DFT results

Compound; Symmetry; System; Method; Remark; Result; experiment
ordered BBr0.5I2.5; #6; -; rVV10; -; E_form -0.4 eV/atom; -
4H-Cu; #194; -; TM; -; volume per atom 11 Å³/atom; Cu (Fm-3m): volume = 11.83 Å³/atom (diffraction)
Na2O6TeTi; #146; -; MACE-MPA-0 (machine-learned potential); -; E_form -2.1 eV/atom; -
Al6AsP5; #21; -; DFT-r2SCAN; -; "lowest optical phonon frequency at Γ (imaginary shown as negative) 121.8 cm-1; average κL at room temperature 50.96 W/mK; isotopically pure lattice thermal conductivity κ_pure at room temperature, averaged over x, y and z 50.96 W/mK"; -
rubidium palladium selenide (Rb2PdSe2); #71; -; DFT-PBEsol; -; "lowest optical phonon frequency at Γ (imaginary shown as negative) 53.60 cm-1; average κL at room temperature 1.872 W/mK; isotopically pure lattice thermal conductivity κ_pure at room temperature, averaged over x, y and z 1.893 W/mK"; -
indium aluminum nitride (InAl2N3); #164; at 3 GPa; ωB97X; -; computed direct band gap 9.230 eV; -
cubic Laves phase Cr2Nb; -; -1.2% uniaxial strain along [110]; DFT-PBEsol; -; lowest optical phonon frequency at Γ (imaginary shown as negative) 194.2 cm-1; -
AgAs2Sc3Se2; #115; -; DFT-PBEsol; -; volume per atom 27 Å³/atom; -
Ag-Al compound AgAl3; #15; -; DFT-HSE06; -; computed band-gap energy 0.0 eV; -
calcium chromium manganese phosphide (CaCrMnP2); #119; +1.5% biaxial strain in the (100) plane; PET-OMat-S (machine-learned potential); without LO-TO splitting; ω_max(Γ) 390 cm-1; -
Mg-Ti-Sn compound MgTi2Sn; #123; -; DFT-r2SCAN; -; volume per atom 19 Å³/atom; -
manganese indium germanide (Mn2InGe); #123; -; PET-OMat-S (machine-learned potential); -; volume per atom 15 Å³/atom; -
CdO; R3m; +1% uniaxial strain along [0001]; DFT-r2SCAN; -; volume per atom 16 Å³/atom; unstrained CdO (Fm-3m): volume = 12.94 Å³/atom (diffraction)
HfMg3Pd3Ti2Zr3; #35; -; DFT-HSE06; -; E_form -0.4 eV/atom; -
InGa2AlP4; P-4m2; -; DFT-PBEsol; -; volume per atom 21 Å³/atom; -
magnesium mercury zinc selenide (MgHg2ZnSe4); #160; on the lattice of MgHg2ZnS4; DFT-r2SCAN; -; computed band-gap energy 0.8 eV; -